Computed values

Ti5VNiPd (space group Pmm2), +4.5% biaxial strain in the (100) plane | PET-OMat-S (machine-learned potential) (remark: without LO-TO splitting) | highest optical phonon frequency at Γ: 314 1/cm
Y₂Lu₃Mg (space group P4/mmm) | vdW-DF2 (remark: without LO-TO splitting) | highest optical phonon frequency at Γ: 194 1/cm
Ni₂LaCaSi₄ (space group Amm2), +2% biaxial strain in the (100) plane | r²SCAN (remark: without LO-TO splitting) | highest optical phonon frequency at Γ: 381 1/cm
Ge₂As₂Te₅ (space group P3̄m1), -2.4% biaxial strain in the (10-10) plane | rVV10 (remark: without LO-TO splitting) | highest optical phonon frequency at Γ: 178 1/cm
SrCaAu2Zn (space group Imm2), +1% uniaxial strain along [001] | r²SCAN (remark: without LO-TO splitting) | highest optical phonon frequency at Γ: 159 1/cm
In₂Au₂MgSr (space group P3̄m1) | SevenNet-0 (machine-learned potential) (remark: without LO-TO splitting) | highest optical phonon frequency at Γ: 159 1/cm
ZnSbSe₂S (space group P1̄) | MACE-MPA-0+D3(BJ) (machine-learned potential) (remark: without LO-TO splitting) | highest optical phonon frequency at Γ: 332 1/cm
Co₃YB₂ (space group P6/mmm), at 5 GPa | PBEsol (remark: without LO-TO splitting) | highest optical phonon frequency at Γ: 644 1/cm
thortveitite-type In₂Si₂O₇ | SOGGA (remark: without LO-TO splitting) | highest optical phonon frequency at Γ: 1132 1/cm [experiment: highest zone-centre phonon = 1175 cm⁻¹ (infrared spectroscopy)]
ordered Cd₀.₇₅Hg₀.₂₅S₀.₂₅Te₀.₇₅ (space group P3m1), -1.5% uniaxial strain along [11-20], other dimensions held | PET-MAD-S 1.6 (machine-learned potential) (remark: without LO-TO splitting) | highest optical phonon frequency at Γ: 266 1/cm
CdZn3S2Te2 (space group R3m) | PBEsol (remark: without LO-TO splitting) | highest optical phonon frequency at Γ: 322 1/cm
BiSr₂Br₂ (space group I4/mmm) | SevenNet-0 (machine-learned potential) (remark: without LO-TO splitting) | highest optical phonon frequency at Γ: 156 1/cm
CrMoWC₃ (space group P6̄) | PBEsol (remark: without LO-TO splitting) | highest optical phonon frequency at Γ: 686 1/cm
GaIn₅Se₃S₃ (space group P3m1), +2.25% biaxial strain in the (0001) plane | PET-OMAD-S+D3(BJ) (machine-learned potential) (remark: without LO-TO splitting) | highest optical phonon frequency at Γ: 275 1/cm
CoTeI (space group Pmmn) | r2SCAN+rVV10 (remark: without LO-TO splitting) | highest optical phonon frequency at Γ: 258 1/cm
InSbSe3 (space group Cmc21) | rVV10 (remark: without LO-TO splitting) | highest optical phonon frequency at Γ: 205 1/cm